DFT results

Calculations on B3P2As (space group Imm2) with r2SCAN meta-GGA yield a formation enthalpy of -0.4 eV atom⁻¹.
With PET-OMAD-S (machine-learned potential), we obtain for BiAlH6 (space group Fm-3m) a formation enthalpy of 0.3 eV atom⁻¹.
In the lab, CuAsSe2 (phase not stated) shows a formation enthalpy of -73.8 kJ/mol (298 K, EMF). Calculations on CuAsSe2 (space group R3m) with DFT (PBE) (remark: doubtful: it includes the strain energy of another functional's geometry) yield a formation enthalpy of 0.0 eV atom⁻¹.
With DFT (PBE), we obtain for HfSiC2 (space group P3m1) (P3m1 order with 38% unlike pairs) a formation enthalpy of -0.1 eV atom⁻¹.
Measurements on InAs (F-43m) find a formation enthalpy of -58.6 kJ/mol (298 K). Calculations on indium monoarsenide (InAs) (space group P4/mmm) with PBE+D3 yield a formation enthalpy of 0.1 eV atom⁻¹.
With revTPSS, we obtain for Ba3Ti2SnO9 (space group Pmm2) (remark: doubtful: it includes the strain energy of another functional's geometry) a formation enthalpy of -2.9 eV atom⁻¹.
When CuSbSe2 (Pnma) is measured, the formation enthalpy is -98.4 kJ/mol (at 298 K, by electromotive force measurements). Calculations on copper antimony diselenide (CuSbSe2) (space group R-3m) with r2SCAN+SOC yield a formation enthalpy of -0.1 eV atom⁻¹.
With DFT (PBEsol), we obtain for Te4Se5 (space group P1) (P1 order with 67% unlike pairs) a formation enthalpy of 0.0 eV atom⁻¹.
Calculations on Hf3CrC2N2 (space group P4mm) with MACE-MPA-0 (machine-learned potential) yield a formation enthalpy of -1.1 eV atom⁻¹.
Calculations on CdPbSeTe (space group R3m) with PET-OMAD-S (machine-learned potential) yield a formation enthalpy of -0.3 eV atom⁻¹.
Calculations on GaBP2 (space group P-4m2) with DFT (PBEsol) yield a formation enthalpy of -0.2 eV atom⁻¹.
Calculations on In2GaPAs2 (space group Imm2) with DFT (PBE) yield a formation enthalpy of -0.3 eV atom⁻¹.
With SevenNet-l3i5 (machine-learned potential), we obtain for ordered Cs0.8K0.2F (space group C2/m) a formation enthalpy of -2.7 eV atom⁻¹.
With r2SCAN meta-GGA, we obtain for WNbTe4 (space group P-6m2) (remark: doubtful: it includes the strain energy of another functional's geometry) a formation enthalpy of -0.3 eV atom⁻¹.
Calculations on Mo4GaSe4S4 (space group Cm) with PET-OMat-S (machine-learned potential) yield a formation enthalpy of -0.7 eV atom⁻¹.
With PET-OMat-S (machine-learned potential), we obtain for PtNiCo2 (space group P4mm) a formation enthalpy of 0.0 eV atom⁻¹.
With optB88-vdW, we obtain for PbGa2H2 (space group P-3m1) (remark: doubtful: it includes the strain energy of another functional's geometry) a formation enthalpy of 0.2 eV atom⁻¹.
With r2SCAN meta-GGA, we obtain for ScInN2 (space group P3m1) a formation enthalpy of -1.0 eV atom⁻¹.
With MACE-MPA-0 (machine-learned potential), we obtain for ordered Mg0.5Zn0.5O (space group Fd-3m) a formation enthalpy of -2.1 eV atom⁻¹.
Calculations on ZrNbNi2Si4 (space group Pmmm) with DFT (PBEsol) yield a formation enthalpy of -0.3 eV atom⁻¹.
Measurements on CoAl (Pm-3m) find a formation enthalpy of -108.4 kJ/mol (B2). With DFT (PBE), we obtain for beta-cobalt monoaluminide a formation enthalpy of -0.6 eV atom⁻¹.
With SevenNet-0+D3(BJ) (machine-learned potential), we obtain for Al2AsSbO8 (space group P222) a formation enthalpy of -1.7 eV atom⁻¹.
Calculations on PbSi3CGe3 (space group Pmm2) with r2SCAN meta-GGA (remark: doubtful: it includes the strain energy of another functional's geometry) yield a formation enthalpy of 0.3 eV atom⁻¹.
In experiments on SiC (phase not stated), the formation enthalpy is -65.3 kJ/mol, or -0.338 eV/atom (298 K, marked uncertain). With revPBE, we obtain for 8H-SiC (space group P63mc) (remark: doubtful: it includes the strain energy of another functional's geometry) a formation enthalpy of -0.3 eV atom⁻¹.
With MACE-MPA-0 (machine-learned potential), we obtain for In3N2As (space group Imm2) a formation enthalpy of 0.0 eV atom⁻¹.
Experiment gives WO2 (P21/c) a formation enthalpy of -570 kJ/mol, or -1.97 eV/atom (298 K). Calculations on rutile tungsten(IV) oxide with TPSS (remark: doubtful: it includes the strain energy of another functional's geometry) yield a formation enthalpy of -1.8 eV atom⁻¹.
Calculations on Re3Co3Pt2 (space group P-6m2) with revPBE (remark: doubtful: it includes the strain energy of another functional's geometry) yield a formation enthalpy of 0.0 eV atom⁻¹.
With DFT (PBE), we obtain for La5Bi3 (space group P6_3/mcm) a formation enthalpy of -0.8 eV atom⁻¹.
In experiments on HfN (Fm-3m), the formation enthalpy is -88.2 kcal/mol (B1, 298 K). Calculations on rock-salt hafnium(III) nitride with PBE+SOC yield a formation enthalpy of -1.6 eV atom⁻¹.
Calculations on BaMgF2Cl2 (space group Cm) with PET-MAD-S 1.6 (machine-learned potential) yield a formation enthalpy of -3.3 eV atom⁻¹.
Calculations on ZrCoBi (space group F-43m) with r2SCAN meta-GGA yield a formation enthalpy of -0.4 eV atom⁻¹.
Calculations on GaAlAsSb (space group Pmm2) with DFT-LDA (remark: doubtful: it includes the strain energy of another functional's geometry) yield a formation enthalpy of -0.2 eV atom⁻¹.